| crystal | symmetry | case | expt. | theory | remark | result |
|---|---|---|---|---|---|---|
| YAu2In | I4/mmm | - | YAu2In (Fm-3m): volume = 20.47 Å³/atom (diffraction) | HISS | - | cell volume per atom 20.9 Å3/atom |
| MnHgCl2 | No. 12 | under biaxial strain of +1.6% in the (010) plane | - | DFT-PBEsol | - | highest Gamma-point phonon wavenumber of the calculated cell 258.2 1/cm; highest spin magnetic moment among all atomic sites 4.398 μB; strain energy Es 0.974 meV atom⁻¹; direction-averaged in-plane stress σip (positive for tension) 0.366 GPa |
| Li3AgSn2O6 | P21 | - | - | DFT-r2SCAN | - | effective mass of electrons 0.42 m_0 |
| CsKNa2Te2 | No. 99 | under biaxial strain of +1.2% in the (110) plane | - | DFT-r2SCAN | - | strain energy Es 1.087 meV atom⁻¹; direction-averaged in-plane stress σip (positive for tension) 0.370 GPa |
| Mo2N | I41/amd | - | volume = 11.76 Å³/atom (diffraction) | DFT-PBEsol | - | cell volume per atom 11.8 Å3/atom |
| HfPb2GeO8 | No. 35 | - | - | SevenNet-l3i5 (machine-learned potential) | without LO-TO splitting | highest-frequency Γ mode without LO–TO splitting 702 1/cm |
| In4Ga3AlSb8 | No. 115 | - | - | PET-OMat-S (machine-learned potential) | - | heat of formation -0.11 eV atom⁻¹ |
| TiNbN2 | No. 141 | - | - | r²SCAN+rVV10 | doubtful: it includes the strain energy of another functional's geometry | heat of formation -1.56 eV atom⁻¹ |
| Mo2NiRh | No. 25 | - | - | DFT-PBEsol | - | cell volume per atom 13.6 Å3/atom |
| In6PAs5 | No. 156 | - | - | DFT-r2SCAN | doubtful: the gap is so narrow that the bands may be inverted | directional harmonic mean hole mass ⟨1/mh*⟩⁻¹ 0.060 m_0 |
| KMg4Bi3 | P4/mmm | - | - | DFT-r2SCAN | without LO-TO splitting | highest-frequency Γ mode without LO–TO splitting 262 1/cm |
| VSe2 (vanadium diselenide) | No. 160 | at a pressure of 4 GPa | - | r²SCAN+D3(BJ) | - | cell volume per atom 18.7 Å3/atom |
| ZnTe | F-43m | - | a = 6.102 Å (300 K), density = 5.636 g/cm³ (300 K) | DFT-r2SCAN | - | cell parameter a 6.112 angstrom; calculated density 5.613 g/cm^3; average nearest-neighbor distance 2.647 angstrom; mean nearest-neighbour (NN) distance of zinc for a coordination number of 4 2.647 angstrom |
| YRu | Pm-3m | - | - | DFT-PBEsol | without LO-TO splitting | highest-frequency Γ mode without LO–TO splitting 164 1/cm |
| MgLa2Y | No. 99 | under biaxial strain of +0.8% in the (001) plane | - | MACE-MPA-0 (machine-learned potential) | - | lowest zone-centre optic mode frequency (negative when imaginary) 60.54 1/cm |
| HfTa2WO10 | No. 99 | [110]–[001] shear strain: +5.4% | - | DFT-PBEsol | without LO-TO splitting | highest-frequency Γ mode without LO–TO splitting 1019 1/cm |
| PtAg8 | I4/mmm | - | - | EAM (force field) | - | VRH shear modulus G 34.70 GPa; Hill-averaged Young's modulus 93.68 GPa; single-crystal elastic constant C11 156.2 GPa; single-crystal elastic constant C12 57.63 GPa; single-crystal elastic constant C13 93.61 GPa; single-crystal elastic constant C33 135.6 GPa |
| Ga2AlP2As | P-3m1 | on the lattice of In2AlP2As | - | DFT-PBEsol | - | density of states within about 0.2 eV of the Fermi energy 0.498 states/eV per atom; direction-averaged Drude plasma frequency 5.813 eV; basal-plane Drude plasma energy ħω_p 5.763 eV; ħω_p,c 5.912 eV; mean ρ0 × λ over crystal directions 11.70 10⁻¹⁶ Ω m²; basal-plane ρλ 11.85 10⁻¹⁶ Ω m² |
| RuSi2 | No. 140 | - | - | WC | - | density of states within about 0.2 eV of the Fermi energy 0.434 states/eV per atom |
| MgAu2ZnAl | No. 156 | - | - | DFT-r2SCAN | - | electron-phonon resistivity at 300 K 8.2 μΩ·cm |
| TlMgInI2Br4 | No. 5 | cell parameters taken from TlCdInI2Br4 | - | DFT-PBEsol | - | lowest zone-centre optic mode frequency (negative when imaginary) 25.21 1/cm; mean clamped-ion dielectric constant 4.362; orientationally averaged refractive index in the long-wavelength limit 2.088 |
| Ca4ZnO5 | No. 79 | - | - | HISS | - | lowest zone-centre optic mode frequency (negative when imaginary) 103.0 1/cm |
| Hf4Ga2CN | No. 164 | - | - | WC | doubtful: it includes the strain energy of another functional's geometry | heat of formation -1.01 eV atom⁻¹ |
| MgBi2O6 | P42/mnm | -1% biaxial strain in the (001) plane | - | r²SCAN+SOC | - | strain energy Es 1.785 meV atom⁻¹; direction-averaged in-plane stress σip (positive for tension) -2.270 GPa |